First-principles data

Compound, Space group, Case, measured, Method, "Calculated direct gap E_g,dir [eV]"
Mg2CdZn2S5, I-4m2, -1.5% biaxial strain in the (001) plane, -, HSE, 3.386
NaBa4CuC2O10, I-42m, at 3 GPa, -, DD-RSH-CAM, 5.812
Ca3GeO5, P-43m, -, -, GGA-PBEsol, 2.685
rhombohedral MgCd4S4Se, R3m, "+2.4% equibiaxial strain in (11-20), other strain components zero", -, HSE, 1.657
monoclinic Nb2Ba2O7, C2/m, 12 GPa, -, HSE, 4.494
LaLi5F8, I-4m2, -, -, MN12-SX, 9.335
monoclinic ZrS2, P21/m, -, -, HSE, 2.140
tetragonal ZrRb2Cl4Br2, I4/m, -, "ZrRb2Cl4Br2 (alloy, Fm-3m): optical gap 3.78 eV (optical band gap)", LDA (VWN), 3.202
rhombohedral In2Cd2O5, R3m, at the lattice parameters of Zn2In2O5, -, sX-LDA, 1.873
MgCdSSe, P4/mmm, -, -, r²SCAN, 1.568
triclinic PbZrMgO5, P-1, -, -, HISS+SOC, 3.984
monoclinic Al3InN4, Pm, at the lattice parameters of GaAl3N4, -, r²SCAN, 3.052
tetragonal ZnMg2O3, P4/nmm, "+3% strain along [100], no Poisson relaxation", -, ωB97X, 9.706
Mg4BiAsN6, Cm, -, -, HSE, 2.430
Ag2HgGeSe3Te, Cm, at 3 GPa, -, HSE, 0.526
orthorhombic PbGe2S2Se, Cmc21, at the lattice parameters of PbSn2S2Se, -, rSCAN, 1.602
orthorhombic SiO2, C2221, -, "SiO2 (P42/mnm): optical gap 8.75 eV (single crystal, 290 K, optical absorption threshold)", DD-r2SCANH, 10.40
rhombohedral NbTaCs2O6, R3m, -, -, DD-r2SCANH, 4.915
CuAu-type GaCuS2, -, at the lattice parameters of CuAlS2, "unstrained GaCuS2 (chalcopyrite, I-42d): band gap 2.4 eV", HSE, 1.846
CdHg5S2Se4, P1, +1% biaxial strain in the (001) plane, -, HSE, 0.211
CuAu-type InAgS2, -, -, "InAgS2 (chalcopyrite, I-42d): band gap 1.9 eV (direct, at unspecified low temperature, electroreflectance)", PBEsol+D3(BJ), 0.152
hexagonal NaRb2P, P63/mmc, -1.5% (0001) biaxial strain, -, DD-RSH-CAM, 1.167
rhombohedral TaK3SeTe3, R3m, +2.4% uniaxial deformation along [1-100], -, revTPSS, 1.473
rhombohedral Zn3CaBa2O3S3, R3, -4.5% (0001) biaxial strain, -, optB88-vdW, 2.728